r²SCAN predicts that ordered Ba₀.₈Ca₀.₂Te (I4/mmm) (+1.6% biaxial strain in the (110) plane) has a volume of 43.1 Å³ per atom. r²SCAN predicts that VTiSi2C4 (P3m1) has a volume of 11.3 Å³ per atom. GGA-PBEsol gives Cs2NaIrCl6 (Fm-3m) a volume of 26.6 Å³ per atom. r²SCAN+rVV10 predicts that AuC₂N₃ (Cmcm) (-1.2% biaxial strain in the (001) plane) has a volume of 13.2 Å³ per atom. DFT-LDA predicts that HfSn₂S₄Se₂ (Cm) has a volume of 22.8 Å³ per atom. r²SCAN-L predicts that delafossite silver indium oxide (+0.8% biaxial strain in the (11-20) plane) has a volume of 15.1 Å³ per atom. Experiment gives unstrained AgInO2 (R-3m) a volume of 14.63 Å³/atom (diffraction). WC predicts that Sr2ZnTe2F2 (P-4m2) has a volume of 23.4 Å³ per atom. PET-OMAD-S (machine-learned potential) gives Cd2SnSiN4 (I-4) a volume of 13.5 Å³ per atom.